First-principles data

With GLLB-SC, we obtain for SrMgZn2H4F4 in Cmmm a calculated band gap of 5.9 eV.
With PBEsol+D3(BJ), we obtain for Cu2Ga2SeTe3 in C2 (-2.4% equibiaxial strain in (001)) a calculated band gap of 0.3 eV.
With hybrid DFT (HSE06), we obtain for IrPt4Al5 in P4/m a calculated band gap of 0.0 eV.
Calculations on gold silicide (Au3Si) in Pmm2 with hybrid DFT (HSE06) yield a calculated band gap of 0.0 eV.
With hybrid DFT (HSE06), we obtain for FeC2N2Se2 in C2/m (remark: not the ground state) a calculated band gap of 2.5 eV.
Calculations on Ru2Rh4In5Ga intermetallic in I4mm with r2SCAN+rVV10 yield a calculated band gap of 0.0 eV.
Calculations on Nb3W5 intermetallic in Im-3m (using the V3W5 cell parameters) with hybrid DFT (HSE06) yield a calculated band gap of 0.0 eV.
Calculations on Al3P2As in I-4m2 (+0.5% equibiaxial strain in (001)) with DFT-PBEsol yield a calculated band gap of 1.4 eV.
Calculations on HfSe2 in R-3m (at 4 GPa) with sX-LDA yield a calculated band gap of 0.2 eV. Experimentally, HfSe2 (P-3m1) at ambient pressure has a band gap of 1.1 eV.
With DFT (r2SCAN), we obtain for NaBO2 in Cmc2_1 (-3% strain applied along the [010] axis) a calculated band gap of 4.7 eV.
With vdW-DF-C09, we obtain for Mn3FeAl4 in P4/mmm a calculated band gap of 0.0 eV.
With DFT (r2SCAN), we obtain for WRu3N4 in Pmm2 a calculated band gap of 0.0 eV.
With r2SCAN0, we obtain for K5H4F in R-3m (under +1.2% shear between [0001] and [11-20]) a calculated band gap of 5.5 eV.
Calculations on chalcostibite CuSbS2 (+3.6% [100] uniaxial strain, lateral dimensions fixed) with hybrid DFT (HSE06) yield a calculated band gap of 1.6 eV. In the lab, unstrained CuSbS2 (Pnma) shows a band gap of 1.4 eV (powder, diffuse reflectance).
With hybrid DFT (HSE06), we obtain for InGaBi2 intermetallic in P3m1 a calculated band gap of 0.0 eV.
Calculations on cadmium zinc oxide (Cd2Zn3O5) in I-4m2 with r2SCAN+rVV10 yield a calculated band gap of 0.4 eV. Experiment gives Cd0.4Zn0.6O (alloy, wurtzite, P63mc) an optical gap of 2.95 eV (direct, electrodeposited polycrystalline film, optical transmission).